First-principles data

Al3CNi8 [#89] by HSE06 -> calculated bandgap 0.00 eV
NiPd2V [#123], on the lattice of VPd2Au by HSE06 -> calculated bandgap 0.00 eV
ScAu2Cd [Fm-3m] by HSE12s -> calculated bandgap 0.00 eV
AgGa6La [#123] by r2SCAN -> calculated bandgap 0.00 eV
Ba2Mg [#139] by LDA (remark: doubtful: it relaxed to a cell whose proportions differ from the given one's by over 8%) -> calculated bandgap 0.00 eV
Na4AlInI6 [C2/m] by PBEsol (remark: doubtful: it relaxed to a cell whose proportions differ from the given one's by over 8%) -> calculated bandgap 1.79 eV
Ga2B2NAs3 [Cm] by HSE06 -> calculated bandgap 0.00 eV
CuHf2Ru [#225], -1.6% uniaxial strain along [110] by HSE06 -> calculated bandgap 0.00 eV
A15 iron by optB86b-vdW -> calculated bandgap 0.00 eV [experiment: Fe (Im-3m): band gap 0 eV (a metal, no gap)]
TiV2WN4 [P3m1] by PBEsol+DMFT -> calculated bandgap 0.00 eV
Ca2Al3Ge [P-6m2] by HSE06 -> calculated bandgap 0.00 eV
Br2ClNbO [#5], -0.8% uniaxial strain along [100] by HSE06+D3(BJ) -> calculated bandgap 3.19 eV